compound & space group & case & method & remark & result & experiment \\
\hline
ordered Sr$_{0.5}$Ca$_{0.5}$CuAs & P$\bar{3}$m1 & under uniaxial strain of +0.75% in the [0001] direction & LDA & - & near-Fermi-level density of states (DOS, window half-width ≈ 0.2 eV) 0.133 states/eV per atom & - \\
ordered Ge$_{0.9}$Sn$_{0.1}$ & I$\bar{4}$ & (001) biaxial strain, ε = +1.6% & PET-MAD-S 1.6 (machine-learned potential) & - & atomic volume 25 A^3/atom & - \\
Y2Ag2Ga3 & C2/m & - & r2SCAN+rVV10 & - & near-Fermi-level density of states (DOS, window half-width ≈ 0.2 eV) 0.368 states/eV per atom & - \\
AlCuRu$_2$ & P2/m & - & r²SCAN & - & mass per unit volume 9.158 g/cm³; ⟨d$_{NN}$⟩ 2.594 angstrom; cell parameter a 4.393 angstrom; cell length b 2.761 angstrom; unit cell dimension c 4.590 angstrom; ∠(a, c) of the conventional cell 107.6 deg & - \\
Zn5HgSSe5 & R3 & - & PET-MAD-S 1.6 (machine-learned potential) & - & Voigt–Reuss–Hill shear modulus 25.31 GPa; Hill Young's modulus E$_H$ 66.53 GPa; elastic tensor component C$_{11}$ 95.33 GPa; elastic tensor component C$_{12}$ 45.02 GPa; elastic tensor component C$_{13}$ 35.91 GPa; elastic tensor component C$_{33}$ 113.9 GPa & - \\
AlSnMg$_6$ & P4/mmm & (100) biaxial strain, ε = +1% & PBEsol & - & atomic volume 22 A^3/atom & - \\
ordered BeZn$_{0.5}$Hg$_{2.5}$S$_4$ & C2 & - & r²SCAN & - & atomic volume 22 A^3/atom & - \\
NbZr$_5$C$_5$ & C2/m & under uniaxial strain of +1.5% in the [001] direction, other dimensions fixed & r2SCAN+D3(BJ)-ATM & - & near-Fermi-level density of states (DOS, window half-width ≈ 0.4 eV) 0.315 states/eV per atom; energy difference ΔE with respect to the unstrained lattice 3.865 meV/atom; uniaxial stress (tension positive) 5.913 GPa & - \\
Pd$_6$Se & R$\bar{3}$m & at the lattice parameters of Pd$_6$Te & r²SCAN & - & calculated bandgap energy 0.0 eV & - \\
Ga$_5$Mn$_2$ & P4/mbm & under 3 GPa & PBEsol & - & near-Fermi-level density of states (DOS, window half-width ≈ 0.4 eV) 0.455 states/eV per atom; spin polarization around the Fermi energy -22.12 %; maximum site-projected spin moment 1.997 Bohr magnetons & Ga5Mn2 (P4/mbm) at ambient pressure: ordered moment 1.777 μB (for Mn, neutron diffraction) \\
Al$_3$NiCoRu & P$\bar{3}$m1 & P$\bar{3}$m1-type order, 100% pairs of dissimilar atoms & LDA & doubtful: it includes the strain energy of another functional's geometry & ΔE$_f$ -0.7 eV per atom & - \\
Ba2Co3P3 & Immm & - & MACE-MPA-0 (machine-learned potential) & - & atomic volume 20 A^3/atom & - \\
MgSr$_2$Te$_3$ & P$\bar{3}$m1 & P3m1-type order, 33% pairs of dissimilar atoms & SevenNet-0 (machine-learned potential) & - & energy difference ΔE with respect to the P$\bar{3}$m1 arrangement having 33% dissimilar-atom pairs -0.001 meV/atom & - \\
MoTi$_3$C$_3$N & R3m & (10$\bar{1}$0) biaxial strain, ε = -2.25% & r²SCAN & - & perpendicular strain ε$_⊥$ along the (10$\bar{1}$0) normal 1.328 % & - \\
SnTe$_3$ & P4/nmm & - & mBEEF & - & near-Fermi-level density of states (DOS, window half-width ≈ 0.2 eV) 0.433 states/eV per atom & - \\
HgZn$_2$P$_6$F$_6$ & C2/m & - & rVV10 & - & atomic volume 16 A^3/atom & - \\